Computed values

1. RuAsTe (P21/c): WC calculated band gap Eg 0.86 eV
2. ZnSbP (I2_12_12_1), with the lattice vectors of ZnAsP: HISS+SOC calculated band gap Eg 0.83 eV
3. Ti2V2N3 (titanium vanadium nitride) (C2/m): WC calculated band gap Eg 0.00 eV
4. ScTlSnBr6 (scandium thallium tin bromide) (P312), +1.5% [1-100] uniaxial strain: SCAN0 calculated band gap Eg 4.47 eV
5. vacancy-ordered double perovskite cesium hexabromotellurate(IV) (Fm-3m): HSE calculated band gap Eg 2.82 eV; vs observed: optical gap = 2.2 eV (optical)
6. BaMgPt2Si (barium magnesium platinum silicide) (I-4m2): HSE calculated band gap Eg 0.00 eV
7. ordered Si0.75Ge0.25O2 (Pmmm): HSE calculated band gap Eg 6.28 eV
8. Pb4MgSSe4 (R3m): LDA calculated band gap Eg 0.34 eV
9. ZrSiC2 (P6_3mc), biaxially strained by -0.75% in the (0001) plane: vdW-DF2 calculated band gap Eg 0.95 eV
10. MgRuGa intermetallic (Pmmm), biaxially strained by +2.4% in the (100) plane: HISS calculated band gap Eg 0.00 eV
11. Ti3C2Ge MAX phase, biaxially strained by +0.8% in the (0001) plane: HSE calculated band gap Eg 0.00 eV; vs observed: unstrained Ti3C2Ge (MAX phase, P63/mmc): band gap = 0 eV (a metal, no gap)
12. ZnGeP2 (P-4m2), +3% biaxial strain in the (001) plane, other dimensions held: r²SCAN calculated band gap Eg 0.27 eV; vs observed: unstrained ZnGeP2 (chalcopyrite, I-42d): band gap = 2.2 eV (0 K, direct)